DFT results

1. Sr3Nb2O7 in P42/mnm: r2SCAN meta-GGA calculated band gap 0.00 eV
2. orthorhombic CaMnO4Sn in Imma: r²SCAN+U with independent particles and r²SCAN+U's gap variation of the optical absorption onset with polarisation 0.16 eV, electronic contribution to the relative permittivity at the independent-particle level 3.74, α(589 nm) 0.22 per μm, theoretical maximum solar cell efficiency for a film 50 nm thick 0.5 %
3. hexagonal Al2Hf6Ni in P-62m: r2SCAN meta-GGA mean imaginary relative permittivity ε″ due to interband transitions in the 800–2500 nm range 25.0, mean absorption cross section per unit volume of a small sphere in water at wavelengths from 700 to 1350 nm 5.8 μm² per μm³, mean absorption cross section per unit volume of a small sphere in water at wavelengths from 400 to 700 nm 14.5 μm² per μm³
4. orthorhombic Al4FeLa in Pmma: r²SCAN, for the best-conducting or the mean polarisation (remark: above a zero of ε1 at 0.35 eV that is too damped to count) lowest plasmon energy (best-conducting or mean polarization) 14.18 eV
5. pyrochlore Cd2O7Sb2: r2SCAN meta-GGA static k value 13.3
6. Ir3Se8 in R-3: r2SCAN meta-GGA C* (CIE L*C*h) 2, color coordinate L* 72.7, a* (redness/greenness) -2, b* 0.0, ratio of the second-largest to the largest principal plasma energy 1, solar absorption efficiency of a flat surface 59 %
7. orthorhombic perovskite CaHfO3: r2SCAN meta-GGA net spin moment 0.00 μ_B/atom
8. orthorhombic C2CaO6Sr in Pmc2_1: HSE06 hybrid DFT calculated minimum direct band gap 6.85 eV, calculated band gap including spin-orbit coupling 6.79 eV
9. rhombohedral Al6C3N2 in R-3m: r2SCAN meta-GGA (remark: without scattering by electrons) lattice thermal conductivity along the a axis at 300 K from the Boltzmann transport equation with r2SCAN 44.84 W/m-K, b-axis κl at T = 300 K obtained by solving the BTE with the r²SCAN functional 44.84 W/m-K, c-axis κ_lat at 300 K from first-principles Boltzmann transport (r²SCAN) 27.33 W/m-K, κL (avg., isotopically pure, 300 K, r2SCAN-BTE) 39.07 W/m-K, largest eigenvalue of κ_lat (r2SCAN, phonon BTE, T = 300 K) 44.84 W/m-K
10. CoSbTe in P2/m: r²SCAN+rVV10 net spin moment 0.07 μ_B/atom
11. W2C in Pbcn: r2SCAN meta-GGA charge-current spin polarization Pj (majority spin positive) 0.00 %, smallest principal value of the plasma frequency tensor 4.27 eV, intraband plasma frequency maximised over crystal directions 5.36 eV, resistivity–mean free path product 10.8 10⁻¹⁶ Ω m², resistivity times electron mean free path along the axis where the product is smallest 9.3 10⁻¹⁶ Ω m², resistivity–mean free path product along the least favorable axis 14.5 10⁻¹⁶ Ω m²
12. orthorhombic As2InK2Na in Ibam: r2SCAN meta-GGA largest eigenvalue of κ_lat (r2SCAN, phonon BTE, T = 300 K) 1.81 W/m-K, r2SCAN isotope effect P = (κ_pure − κ_nat)/κ_nat on the lattice thermal conductivity at 300 K 0.17 %
13. tetragonal GeO4Zr in I4_1/amd: r2SCAN meta-GGA mass per unit volume 5.35 g/cm3, energy relative to competing phases 20 meV per atom, cohesion energy 6.27 eV per atom
14. orthorhombic AsCdPSn (110) surface in I2_12_12_1: r2SCAN meta-GGA surface energy σ 0.62 J/m²
15. rhombohedral GeI2Sc2 (0001) surface in R-3m: r²SCAN+D4 surface energy σ 0.10 J/m²
16. orthorhombic BiS3Sb in Pnma: HSE06+D3 calculated minimum direct band gap 1.79 eV, mass per unit volume 6.08 g/cm3, energy relative to competing phases 5 meV per atom
17. monoclinic Ag3La2Zn (001) surface in Cm: r2SCAN meta-GGA surface energy σ 0.83 J/m²
18. tetragonal Au5Pt4 in I4/mmm: r2SCAN meta-GGA hyperbolic window width ΔE 0.00 eV, C* (CIE L*C*h) 4, color coordinate L* 84, a* (redness/greenness) 0.00, b* 4, lowest principal plasma energy 6.00 eV
19. monoclinic CeO6Ti2 in C2/c: r²SCAN+rVV10 incompressibility 160 GPa
20. orthorhombic Cu2GeS3 in Imm2: r2SCAN meta-GGA visible light transmittance of a film 10 nm thick 58 %, plasmonic FOM (−Re ε/Im ε) at 633 nm 0.00, optical reflectance for 633 nm light 29 %, absolute reflectance anisotropy between polarizations at 633 nm 2 points, mean imaginary relative permittivity ε″ due to interband transitions in the 800–2500 nm range 5.1, mean absorption cross section per unit volume of a small sphere in water at wavelengths from 700 to 1350 nm 3.9 μm² per μm³
21. orthorhombic Se2TeY2 in Immm: r²SCAN+rVV10 calculated band gap 1.74 eV
22. MoSi2-type Al2Os: r²SCAN with independent particles and HSE06's gap variation of the optical absorption onset with polarisation 0.07 eV, electronic contribution to the relative permittivity at the independent-particle level 13.35, theoretical maximum solar cell efficiency for a film 500 nm thick 6.4 %, α(589 nm) 0.00 per μm
23. tetragonal AgCd2GaTe4 in I-42m, temperature: 900, bands: hse06, carriers: holes, doping: 19: strained cells' levels (r²SCAN, without spin-orbit coupling) deformation potential constant for holes 2.5 eV
24. trigonal In3Ni2 in P-3m1: r2SCAN meta-GGA mass per unit volume 8.72 g/cm3, energy relative to competing phases -20 meV per atom, cohesion energy 3.52 eV per atom, electronic DOS g(EF) 0.31 per eV per atom
25. MgSb2O6 in P42/mnm, element: O: harmonic phonons in HSE06 (as a correction to r²SCAN's) lowest HSE06 optical phonon frequency at Γ (negative if imaginary) 114 1/cm, maximum HSE06 phonon frequency at Γ (no NAC) 817 1/cm, HSE06 frequency of the lowest cell-doubling zone-boundary mode (imaginary modes shown as negative) 72 1/cm, largest imaginary phonon frequency (HSE06, given as negative, 0 if none) 0 1/cm, maximum phonon frequency (HSE06) 818 1/cm, average phonon frequency (HSE06) 421 1/cm
26. Ag3ZnIn in P213: a learned potential, harmonic, on a structure that the potential relaxed and DFT didn't frequency of the softest zone-centre optic mode with a machine-learning interatomic potential (negative when imaginary) 49 1/cm, MLIP highest zone-center phonon frequency without the non-analytical correction 198 1/cm, lowest vibrational wavenumber among modes that double the unit cell (machine-learned force field, negative when imaginary) 35 1/cm, imaginary soft-mode frequency from an ML potential (most negative value, 0 if none) 0 1/cm, phonon ω_max (MLIP) 199 1/cm, MLIP-predicted mean phonon wavenumber 108 1/cm
27. orthorhombic Ac3S4 in Cmmm: r2SCAN meta-GGA mean atomic volume 32.8 Å^3/atom
28. hexagonal Ba10Ge7O3 in P-6m2: r2SCAN meta-GGA formation enthalpy -1.29 eV per atom
29. monoclinic Ca2Ni3O8 in C2/m: r²SCAN+U Γ_4ph/Γ_total of heat-carrying phonons at 300 K (r2SCAN+U, BTE) 2.5 %
30. tetragonal Ag2KPS4 in I-42m: HSE06 hybrid DFT calculated band gap 2.21 eV [experimental value: optical gap = 2.92 eV (at an unstated temperature, from a Tauc plot)]
31. cubic Mg2SnZr in Fm-3m: r2SCAN meta-GGA formation enthalpy 0.17 eV per atom
32. monoclinic O11U2V2 (110) surface in P2_1/c: r2SCAN meta-GGA (remark: may be polar) surface energy σ 0.44 J/m²